tetragonal Hf2CN [P4/mmm, no. 123] by PET-OMAD-S (machine-learned potential) => mean atomic volume 12 Å3/atom
zinc(II) selenide by LDA => mean atomic volume 21 Å3/atom; vs measured: volume = 22.76 Å³/atom (diffraction)
Cr [Im-3m] by PBEsol => mean atomic volume 11 Å3/atom; vs measured: volume = 11.99 Å³/atom (diffraction)
α-Ga2O3 [R-3c], at 3 GPa by PBEsol => mean atomic volume 10 Å3/atom; vs measured: Ga2O3 (C2/m) at ambient pressure: volume = 10.44 Å³/atom (273 K, diffraction)
δ-Al3Ni2, +3% strain applied along the [0001] axis by EAM (force field) => mean atomic volume 16 Å3/atom
rutile GeO2 [P42/mnm], at 4 GPa by PBE => mean atomic volume 10 Å3/atom; vs measured: GeO2 (P42/mnm) at ambient pressure: volume = 9.20 Å³/atom (diffraction)
tetragonal RhPtAl2 [P4/mmm, no. 123] by PBE => mean atomic volume 14 Å3/atom
tetragonal Sc2GaN3 [I4/mmm, no. 139] by PBE => mean atomic volume 11 Å3/atom
gamma-CuTi-type ZrAg, at 9 GPa by optB88-vdW => mean atomic volume 19 Å3/atom; vs measured: ZrAg (P4/nmm) at ambient pressure: volume = 19.85 Å³/atom (diffraction)
NaCl-type tin(II) selenide by PBEsol => mean atomic volume 26 Å3/atom; vs measured: volume = 27.27 Å³/atom (diffraction)
trigonal titanium aluminide [P-3m1, no. 164] by PBEsol => mean atomic volume 16 Å3/atom
rhombohedral Li5Zn2 [R-3m, no. 166] by PW91 => mean atomic volume 16 Å3/atom
WTaGe2Si2 [P4mm] by PBEsol => mean atomic volume 15 Å3/atom
rock-salt lutetium monosulfide by PBE => mean atomic volume 19 Å3/atom; vs measured: volume = 19.12 Å³/atom (diffraction)
GaBAs2 [R3m], +2.4% biaxial strain in the (0001) plane by PET-OMat-S (machine-learned potential) => mean atomic volume 19 Å3/atom
TaNbCN [Pmm2] by PBEsol => mean atomic volume 11 Å3/atom
tetragonal CdZnSe2 [P-4m2, no. 115], -3% strain applied along the [001] axis by PBE+D3(BJ) => mean atomic volume 25 Å3/atom
rock-salt LaSb [Fm-3m] by PBEsol => mean atomic volume 34 Å3/atom; vs measured: volume = 34.35 Å³/atom (diffraction)
aluminum nitride, -3% strain applied along the [1-100] axis by PET-MAD-S 1.6 (machine-learned potential) => mean atomic volume 10 Å3/atom; vs measured: unstrained AlN (P63mc): volume = 10.43 Å³/atom (diffraction)
rhombohedral ScY2GaN4 [R-3m, no. 166] by PBEsol => mean atomic volume 12 Å3/atom
trigonal SnSi7 [P3m1, no. 156] by GFN1-xTB (tight binding) => mean atomic volume 23 Å3/atom
Au2Bi [Fd-3m], at 4 GPa by LDA => mean atomic volume 20 Å3/atom; vs measured: Au2Bi (Fd-3m) at ambient pressure: volume = 20.87 Å³/atom (diffraction)
B2 TiRu by AM05 => mean atomic volume 14 Å3/atom; vs measured: volume = 14.47 Å³/atom (diffraction)
LaZn [Pm-3m], at 2 GPa by PBEsol => mean atomic volume 24 Å3/atom; vs measured: LaZn (Pm-3m) at ambient pressure: volume = 26.37 Å³/atom (diffraction)
B1 cadmium(II) oxide, +2.4% strain applied along the [111] axis by PBEsol => mean atomic volume 13 Å3/atom; vs measured: unstrained CdO (Fm-3m): volume = 12.95 Å³/atom (diffraction)
trigonal SiGe [P-3m1, no. 164], (0001)-plane biaxial strain: +2% by SCAN => mean atomic volume 22 Å3/atom
AlSb [F-43m], +1.5% uniaxial strain along [110] by SevenNet-0 (machine-learned potential) => mean atomic volume 30 Å3/atom; vs measured: unstrained AlSb (F-43m): volume = 28.86 Å³/atom (diffraction)
rhombohedral PtAl [R-3m, no. 166] by MACE-MPA-0 (machine-learned potential) => mean atomic volume 15 Å3/atom
trigonal LaAl2Ge2 [P-3m1, no. 164] by MACE-MPA-0 (machine-learned potential) => mean atomic volume 23 Å3/atom; vs measured: volume = 22.43 Å³/atom (diffraction)
Mg2Zn [Fm-3m] by r²SCAN => mean atomic volume 22 Å3/atom
RuCu [P-6m2] by PET-MAD-S 1.6 (machine-learned potential) => mean atomic volume 13 Å3/atom
cubic AlPb3 [Pm-3m, no. 221] by EAM (force field) => mean atomic volume 27 Å3/atom